Simulation summary

We ran r2SCAN meta-GGA on Li8NbSe6 (R-3) and found that its shear modulus is 24 GPa and its modulus of elasticity is 60 GPa.

We ran r2SCAN meta-GGA on dinickel boride (No. 225) and found that its cell volume per atom is 9 Å^3/atom. In experiments on Ni2B (I4/mcm), the volume is 8.82 Å³/atom (diffraction).

When Sr3BiO5 (P1) is calculated with r2SCAN meta-GGA, the ρ is 5.97 g cm⁻³, the decomposition energy (negative if stable) is 28 meV atom⁻¹ and the cohesive energy is 4.85 eV/atom.

When Ag5S3 (No. 5) is calculated with r2SCAN+rVV10 (remark: the magnetic order is undecided), the maximum magnetic moment on an individual atom is 0.07 Bohr magnetons, the magnetization is 0.00 T and the Fermi-level spin polarization magnitude is 18 %.

When TiMoBe4 (No. 194) is calculated with r2SCAN meta-GGA, the ρ is 4.68 g cm⁻³, the decomposition energy (negative if stable) is 30 meV atom⁻¹, the cohesive energy is 4.51 eV/atom and the density of states at the Fermi level is 0.38 per eV per atom.

We ran r2SCAN meta-GGA on NbGe6 (P-1) and found that its heat of formation is 0.0 eV/atom.

When CuSn3As5 (No. 1) is calculated with r2SCAN+rVV10, the ρ is 5.70 g cm⁻³, the decomposition energy (negative if stable) is 31 meV atom⁻¹, the cohesive energy is 3.37 eV/atom and the density of states at the Fermi level is 0.01 per eV per atom.

When Li3IrH6 (P-31m) is calculated with HSEsol, the magnetic moment is 0.0 Bohr magnetons per atom.

When TiWN3 (No. 8) is calculated with r2SCAN meta-GGA, the magnetic moment is 0.0 Bohr magnetons per atom.

We ran r2SCAN meta-GGA on the (110) surface of NaCaBiO4 (No. 74) and found that its E_surf is 0.7 J m-2.

When Pd4Al3Ge (No. 146) is calculated with r2SCAN meta-GGA, the cell volume per atom is 15 Å^3/atom.

We ran r2SCAN meta-GGA on SrSmCrRuO6 (P2/c) and found that its cell volume per atom is 12 Å^3/atom.

We ran r2SCAN+rVV10 on ZrP2S6 (No. 12) and found that its cell volume per atom is 25 Å^3/atom.

We ran r2SCAN meta-GGA on Ga4ZrO8 (No. 166) and found that its cell volume per atom is 11 Å^3/atom.

We ran r2SCAN+rVV10 on OsSb2O7 (No. 52) and found that its ρ is 8.01 g cm⁻³, its decomposition energy (negative if stable) is 89 meV atom⁻¹, its cohesive energy is 4.71 eV/atom and its density of states at the Fermi level is 0.09 per eV per atom.

We ran r2SCAN+rVV10 on In2GeTe4 (No. 11) and found that its computed VBM–CBM gap is 0.3 eV.

When Co2HfSnO6 (No. 146) is calculated with r2SCAN+U+rVV10, the magnetic moment is 0.0 Bohr magnetons per atom.

We ran r2SCAN+rVV10 on Mg3O2(TeO3) (No. 31) and found that its magnetic moment is 0.0 Bohr magnetons per atom.

We ran r2SCAN meta-GGA on AgAl3O5 (No. 187) and found that its ρ is 5.10 g cm⁻³, its decomposition energy (negative if stable) is 120 meV atom⁻¹ and its cohesive energy is 5.78 eV/atom.

We ran r2SCAN meta-GGA on the (331) surface of Ru2MnAl (No. 225) and found that its E_surf is 3.0 J m-2.

When VWSi2 (Pm) is calculated with DFT (PBEsol), the magnetic moment is 0.0 Bohr magnetons per atom.

We ran r2SCAN+rVV10 on zinc-blende magnesium selenide (No. 216) and found that its cell volume per atom is 26 Å^3/atom.

We ran HSE06 hybrid DFT on PbNi4O8 (P-1) and found that its computed direct gap Eg^dir is 1.60 eV, its ρ is 5.76 g cm⁻³ and its decomposition energy (negative if stable) is 179 meV atom⁻¹.

We ran r2SCAN+rVV10 on HfIrSiTe6 (No. 149) and found that its ρ is 7.58 g cm⁻³, its decomposition energy (negative if stable) is 181 meV atom⁻¹, its cohesive energy is 4.13 eV/atom and its density of states at the Fermi level is 0.52 per eV per atom.